With HSE, we obtain for CaAu2O4 in I41/a a volume of 13 Å³ per atom. In the lab, it shows a volume of 12.86 Å³/atom (diffraction).

Calculations on Cu2ZnGeTe2S2 in C2 with HSE yield a volume of 23 Å³ per atom.

Calculations on Nb10Si6N in P-31m with r²SCAN yield a volume of 15 Å³ per atom.

With r2SCAN+rVV10, we obtain for Rb2LiDyBr6 in Fm-3m a volume of 32 Å³ per atom. Measurements on Rb2LiDyBr6 (I4/mmm) find a volume of 32.70 Å³/atom (diffraction).

Calculations on stoiberite (Cu5V2O10) with r2SCAN+U yield a volume of 12 Å³ per atom. As measured, Cu5V2O10 (P21/c) has a volume of 11.50 Å³/atom (diffraction).

Calculations on ZnTiF6 in R-3 with r2SCAN0 yield a volume of 13 Å³ per atom.

Calculations on Sc5Se4S in I4/m with r2SCAN+rVV10 yield a volume of 20 Å³ per atom.

Calculations on Te2O3F2 in P-1 with r2SCAN+rVV10 yield a volume of 14 Å³ per atom.

With r²SCAN, we obtain for Co3Ga2 in P4/mmm a volume of 12 Å³ per atom.

With r²SCAN, we obtain for inverse perovskite LiSrH3 in Pm-3m a volume of 11 Å³ per atom.

Calculations on Zr2MnFe3 in P63/mmc with r²SCAN yield a volume of 15 Å³ per atom.

With r2SCAN+rVV10, we obtain for Cu2CdSiSe3S in Pmn21 a volume of 21 Å³ per atom.